{"formula": "Na3TlF7", "sg": "Cm", "xc": "HSE06", "theoretical band gap [eV]": 0.00}
{"formula": "Sr6PN2Cl3", "sg": "C2/m", "xc": "HSE06", "theoretical band gap [eV]": 2.58}
{"formula": "Ba2FeO3Br", "sg": "P4/nmm", "xc": "HSE06", "theoretical band gap [eV]": 3.84}
{"formula": "La2Ru3Ga9", "sg": "Cmcm", "xc": "r2SCAN", "theoretical band gap [eV]": 0.00}
{"formula": "C14H12ClIN2O3", "sg": "P-1", "xc": "r2SCAN+rVV10", "theoretical band gap [eV]": 3.22}
{"formula": "H2ICl2", "sg": "C2/c", "xc": "r2SCAN+rVV10", "theoretical band gap [eV]": 0.00}
{"formula": "CePd2GeSi", "sg": "I4mm", "xc": "HSE06", "theoretical band gap [eV]": 0.00}
{"formula": "ScGaO3", "sg": "Pnma", "xc": "HSE06", "theoretical band gap [eV]": 6.22}
{"formula": "Cs2ZnVS4", "sg": "Fddd", "xc": "HSE06", "theoretical band gap [eV]": 2.16}
{"formula": "AcAs", "sg": "Fm-3m", "xc": "r2SCAN+rVV10", "theoretical band gap [eV]": 0.29}
{"formula": "Cs3YSb2", "sg": "Ibam", "xc": "HSE06", "theoretical band gap [eV]": 1.42}
{"formula": "ZnInF3", "sg": "Pm-3m", "xc": "HSE06", "theoretical band gap [eV]": 3.59}
{"formula": "Cr2Pd9In", "sg": "P4/mmm", "xc": "r2SCAN", "theoretical band gap [eV]": 0.00}
{"formula": "Na3AgHf2Se6", "sg": "C2/m", "xc": "r2SCAN", "theoretical band gap [eV]": 1.54}
{"formula": "barium monoferrite (BaFe2S4)", "sg": "I4/m", "xc": "HSE06", "theoretical band gap [eV]": 2.36}
{"formula": "kagome FeGe", "xc": "HSE06", "theoretical band gap [eV]": 0.00, "experiment": "band gap = 0 eV (hexagonal kagome (CoSn type), metallic, no gap)"}